DFT results

1. AgAsSe2 (R-3m): DFT-LDA ΔE_f -0.1 eV per atom; vs experimental value: AgAsSe2 (phase not stated): formation enthalpy -54.4 kJ/mol (298 K, EMF)
2. ordered InP0.5As0.5 (P-4m2), -1% biaxial strain parallel to (001): DFT-LDA energy relative to the unstrained structure 1.439 meV atom⁻¹, ⟨σ_∥⟩ (tension positive) -0.894 GPa
3. CuSe (Cmcm), -1.6% biaxial strain in the (001) plane: PET-OMAD-S (machine-learned potential) mean atomic volume 19 Å³ per atom; vs experimental value: unstrained CuSe (P63/mmc): volume 19.31 Å³/atom (diffraction)
4. InBN2 (P-3m1): r²SCAN+rVV10 D_calc 4.655 g/cm3, average distance from each atom to its closest neighbor 1.821 Å, length of lattice vector a 2.606 Å, lattice constant c 18.63 Å, mean bond length between the In site and its 3 nearest neighbours 2.606 Å
5. Ni2In-type Fe2Ge: revTPSS electronic density of states near the Fermi level (within about 0.2 eV) 0.882 states/eV per atom, spin polarization near the Fermi level -39.00 %, largest single-site spin moment (m_max) 2.387 μ_B
6. PtPdSi2 (Pmc21), -2% biaxial strain in the (001) plane: DFT (PBE) length of lattice vector a 3.487 Å, lattice parameter b 5.977 Å, lattice constant c 5.754 Å, D_calc 9.906 g/cm3, average distance from each atom to its closest neighbor 2.446 Å, smallest first-neighbour distance of platinum 2.437 Å
7. Si2SnGe (P-4m2): MACE-MPA-0 (machine-learned potential) mean atomic volume 25 Å³ per atom
8. Ta6AlSi (Pm-3): r2SCAN meta-GGA electronic density of states near the Fermi level (within about 0.2 eV) 1.200 states/eV per atom
9. Ca2CrSbO6 (P21/m): PBE+U mean atomic volume 12 Å³ per atom
10. HfSi5N8 (I-4): GFN1-xTB (tight binding) conduction-band effective mass 4.35 m_e
11. m-ZrO2, -1% biaxial strain parallel to (010): DFT (PBE) length of lattice vector a 5.140 Å, lattice parameter b 5.288 Å, lattice constant c 5.326 Å, D_calc 5.735 g/cm3, average distance from each atom to its closest neighbor 2.099 Å, smallest first-neighbour distance of oxygen 2.067 Å; vs experimental value: ZrO2 (P21/c): a = 5.151, b = 5.212, c = 5.317 Å (high-resolution neutron powder diffraction, on the paper's own axes); unstrained ZrO2 (monoclinic, P21/c): density 5.65 g/cm³
12. Sr3HfTi2O9 (P4/mmm), +6.75% [100]/[001] shear strain: HSEsol (remark: doubtful: the cell may not be fully relaxed) calculated band-gap energy 3.1 eV
13. ordered Ta0.5Nb0.5N (P-6m2): DFT (PBEsol) bulk modulus 353 GPa
14. Sn2Pt2S7Se (Cm), [100] axis strained by +3%, remaining dimensions unchanged: PBE+D3(BJ) calculated min. direct gap 1.312 eV
15. KAgSnF6 (F-43m): PBE0@PBE calculated band-gap energy 4.5 eV
16. CdPTe3 (C2/m), [100] axis strained by -2.25%, remaining dimensions unchanged: PBE+D3(BJ) average distance from each atom to its closest neighbor 2.524 Å, smallest first-neighbour distance of cadmium 2.984 Å, longest Cd bond length in the first coordination shell 2.995 Å
17. AgIn2Sn (Cmmm): DFT-LDA mean atomic volume 23 Å³ per atom
18. CsRbMg2Cl6 (P-6m2): HSE06@PBE calculated band-gap energy 6.3 eV
19. Sr2OTe (R-3m): PBE+D3(BJ) calculated min. direct gap 1.082 eV
20. TaVO4 (P-421m), no spin: DFT (PBE) (remark: doubtful: it includes the strain energy of another functional's geometry) total energy referenced to the ferromagnetically initialised calculation 536.5 meV per V atom
21. Ru3PtNi3Ge4 (P3m1), -2.25% biaxial (0001) strain at constant perpendicular cell length: DFT (PBEsol) electronic density of states near the Fermi level (within about 0.4 eV) 0.672 states/eV per atom, energy relative to the unstrained structure 23.95 meV atom⁻¹, ⟨σ_∥⟩ (tension positive) -12.96 GPa
22. NbMo2CN2 (P3m1): DFT (PBE) mean atomic volume 11 Å³ per atom
23. TaSbO5 (P2/m): MACE-MPA-0 (machine-learned potential) (remark: doubtful) mean atomic volume 14 Å³ per atom
24. FeI2, two-dimensional (2D) nanosheet, +2.4% in-plane biaxial strain: HSE03 magnetic moment per atom 1.3 μ_B/atom